Computed values

The (001) surface plane of CsYTe4 (P4/nbm, #125) was studied in r2SCAN+rVV10 (remark: may be polar), where its surface energy equals 0.63 J/m².
CaTi3Sb4 (Fmmm, #69) was studied in r2SCAN+rVV10, where its density equals 6.24 g/cm³, its cohesive energy equals 4.25 eV/atom and its states at Fermi level equals 0.348 per eV per atom.
Within DFT-r2SCAN, Mn2Co5Si12 (P4/mmm, #123) is found to have a formation energy of -0.34 eV per atom.
Within r2SCAN+rVV10, Ba3PtO (Pm-3m, #221) is found to have a bulk modulus of 46 GPa.
The (210) surface plane of TiW3 (Fm-3m, #225) was studied in DFT-r2SCAN, where its surface energy equals 3.37 J/m².
Zr3CuS (Cmcm, #63) was studied in DFT-r2SCAN, where its shear modulus equals 42 GPa and its Young's modulus equals 114 GPa.
Within r2SCAN+U, the (121) surface plane of Be2NiAl2GeO8 (P21/c, #14) is found to have a surface energy of 1.85 J/m².
AlVO3 (R3c, #161) was studied in DFT-HSE06, where its theoretical band gap equals 2.97 eV.
The (10-10) surface plane of Fe8Ga (R-3, #148) was studied in DFT-r2SCAN, where its surface energy equals 2.33 J/m².
BaHgCd2ZnTe5 (P212121, #19) was studied in r2SCAN+rVV10, where its formation energy equals -0.72 eV per atom.
Within DFT-r2SCAN, ScIr5As (P4/mmm, #123) is found to have a shear modulus of 114 GPa and a Young's modulus of 298 GPa.
The (10-10) surface plane of HfRu3Be2Al6 (P6/mmm, #191) was studied in DFT-r2SCAN, where its surface energy equals 1.94 J/m².
zinc-blende ZnSe (F-43m) was studied in DFT-r2SCAN, where its electronic permittivity by r2SCAN equals 6.39. As measured, it has an electronic permittivity of 5.9.
Within DFT-r2SCAN, ScWCN (P63mc, #186) is found to have a bulk modulus of 296 GPa.
NaLiLa6Co4Zn2B4 (P4mm, #99) was studied in r2SCAN+rVV10, where its density equals 5.69 g/cm³, its energy above competing phases equals 28 meV/atom, its cohesive energy equals 4.55 eV/atom and its states at Fermi level equals 0.59 per eV per atom.
The (112) surface plane of HfCuSi (Pnma, #62) was studied in DFT-r2SCAN, where its surface energy equals 2.01 J/m².
CuHf2N3 (R-3m, #166) was studied in the study of doping limits (r2SCAN, against HSE06's band edges), where its p-type doping limit above the valence-band top equals 0.51 eV and its n-type doping limit below the conduction-band bottom equals 0.24 eV.
Within DFT-r2SCAN, Mg3ZnTe4 (P-43m, #215) is found to have a bulk modulus of 40 GPa.
K15In7Ir8O30 (Cm, #8) was studied in DFT-r2SCAN, where its magnetic moment equals 0.00 μB per atom.
Mn2FeCo3Si2 (Pn-3m, #224) was studied in DFT-r2SCAN, where its shear modulus equals 124 GPa and its Young's modulus equals 317 GPa.
The (0001) surface plane of GaGeSe (R-3m, #166) was studied in DFT-r2SCAN, where its ionization energy equals 5.18 eV.
Within DFT-PBEsol, the (110) surface plane of NaLaTa2O7 (Imma, #74) is found to have a surface energy of 1.35 J/m².
Within DFT-r2SCAN, the (103) surface of ZrCo2Si2 (I4/mmm) (no spin) is found to have a surface energy of 2.18 J/m².
SnTe (stannous telluride) (Cmcm, #63) was studied in r2SCAN+rVV10, where its formation energy equals -0.26 eV per atom. In the lab, SnTe (Fm-3m) shows a formation enthalpy of -60.67 kJ/mol.